{"compound": "InB3N4", "space_group": "No. 44", "method": "rev-vdW-DF2", "volume [Å³/atom]": 11.4}
{"compound": "ZrIrCo4 intermetallic", "space_group": "No. 216", "system": "[001] axis strained uniaxially by +1%", "method": "GGA-PBEsol", "density of states within about 0.2 eV of the Fermi level [states/eV per atom]": 1.266, "spin polarisation near the Fermi level [%]": -64.28, "largest spin moment on one atom [μB]": 1.452, "magnetocrystalline anisotropy (positive for an easy axis) [meV/atom]": 0.072, "magnetocrystalline anisotropy per volume (positive for an easy axis) [MJ/m³]": 0.920, "orbital moment of the most magnetic element [μB]": 0.059}
{"compound": "Bi2O2Se", "space_group": "No. 139", "method": "r²SCAN0", "calculated band gap [eV]": 2.07}
{"compound": "cobalt silicide (Co4Si)", "space_group": "No. 87", "system": "UUD spin structure", "method": "BEEF-vdW", "remark": "doubtful", "net moment [μB/atom]": 0.00}
{"compound": "La3Cu2Zn4 intermetallic", "space_group": "No. 12", "method": "r2SCAN meta-GGA", "density of states within about 0.2 eV of the Fermi level [states/eV per atom]": 0.807}
{"compound": "VBr3", "space_group": "C2/m", "system": "spins ferromagnetic", "method": "SOGGA11", "density of states within about 0.4 eV of the Fermi level [states/eV per atom]": 0.814, "spin polarisation near the Fermi level [%]": 100, "largest spin moment on one atom [μB]": 1.854}
{"compound": "MnAl intermetallic", "space_group": "No. 221", "method": "OFR2", "density of states within about 0.2 eV of the Fermi level [states/eV per atom]": 0.953, "mean Fermi velocity [10⁵ m/s]": 2.787, "spin polarisation near the Fermi level [%]": -81.48, "largest spin moment on one atom [μB]": 1.931, "measured": "MnAl (τ, P4/mmm): ordered moment = 1.94 μB (for Mn)"}
{"compound": "CeCoNiBi2 intermetallic", "space_group": "No. 129", "method": "GGA-PBEsol", "density [g/cm³]": 10.98, "mean distance to the nearest neighbour [Å]": 2.678, "lattice constant a [Å]": 4.559, "lattice constant c [Å]": 9.834, "mean distance from the Bi site to its first shell of neighbours [Å]": 2.573}
{"compound": "WCu3Al2 intermetallic", "space_group": "No. 194", "method": "HSE06 hybrid DFT", "energy of formation [eV/atom]": 0.05}
{"compound": "FePt3 intermetallic", "space_group": "No. 139", "system": "-0.75% (001) biaxial strain", "method": "PET-OMat-S (machine-learned potential)", "volume [Å³/atom]": 14.8, "measured": "unstrained FePt3 (Pm-3m): volume = 14.42 Å³/atom (diffraction)"}
{"compound": "C5H5FIN", "space_group": "No. 11", "system": "at a pressure of 3 GPa", "method": "r²SCAN+D3(BJ)", "remark": "doubtful", "hole mass (harmonic mean over directions) [m_e]": 1.461}
{"compound": "hcp Lu", "system": "[11-20] axis strained uniaxially by -0.75%", "method": "r²SCAN+rVV10", "density of states within about 0.2 eV of the Fermi level [states/eV per atom]": 1.647, "mean Fermi velocity [10⁵ m/s]": 3.039}
{"compound": "CuOF", "space_group": "No. 12", "method": "r2SCAN meta-GGA", "mean distance from the Cu site to its 6 nearest neighbours [Å]": 2.199}
{"compound": "SrPd5 intermetallic", "space_group": "No. 216", "method": "r2SCAN meta-GGA", "density of states within about 0.2 eV of the Fermi level [states/eV per atom]": 0.690}
{"compound": "cadmium telluride (CdTe)", "method": "DFT-LDA", "hole mass (harmonic mean over directions) [m_e]": 0.123, "shear modulus (Hill average) [GPa]": 15.09, "Young's modulus (Hill average) [GPa]": 40.96, "elastic constant C11 [GPa]": 59.93, "elastic constant C12 [GPa]": 41.82, "measured": "hole mass = 0.72 m_e, shear modulus = 14.2 GPa, Young's modulus = 35.9 GPa (ceramic, 298 K, hot pressed), C11 = 53.8 GPa (293 K), C12 = 36.5 GPa (zinc blende)"}
{"compound": "Sr2SiCN4", "space_group": "No. 12", "system": "-2.4% (001) biaxial strain", "method": "WC", "calculated band gap [eV]": 1.17}